Simulation summary

S1 Se2 [#92]; r2SCAN; volume per atom: 26.7 Å^3/atom
Ag1 As1 Cl6 Cs1 [#5]; PBEsol; volume per atom: 32.6 Å^3/atom
Br2 Ca1 Cl4 Sb1 Tl1 [#5], under uniaxial strain of +3% in the [001] direction; MACE-MPA-0 (machine-learned potential); volume per atom: 37.2 Å^3/atom
Ge1 N4 Sn1 Zn2 [#82]; PBEsol; volume per atom: 12.3 Å^3/atom
PbHg2MgTe4 [I-4]; r2SCAN; volume per atom: 38.0 Å^3/atom
Ni3 Pt1 Sr2 [#166]; MACE-MPA-0 (machine-learned potential); volume per atom: 18.0 Å^3/atom
O12 V6 W1 [#148]; PBEsol; volume per atom: 9.9 Å^3/atom
Cd5 Pt1 [#187]; LDA; volume per atom: 18.1 Å^3/atom
F6 Hg1 Li1 Rb1 [#149]; HISS; volume per atom: 17.5 Å^3/atom
Al1 Co2 Ni1 [#123], under uniaxial strain of -2% in the [110] direction; PET-OMat-S (machine-learned potential); volume per atom: 11.3 Å^3/atom
Mg1 O4 W1 [#63]; vdW-DF-cx; volume per atom: 13.4 Å^3/atom [measured: Mg1 O4 W1 (P2/c): volume 11.00 Å³/atom (diffraction)]
Cs1 S2 Sc1 [#164]; OFR2; volume per atom: 25.3 Å^3/atom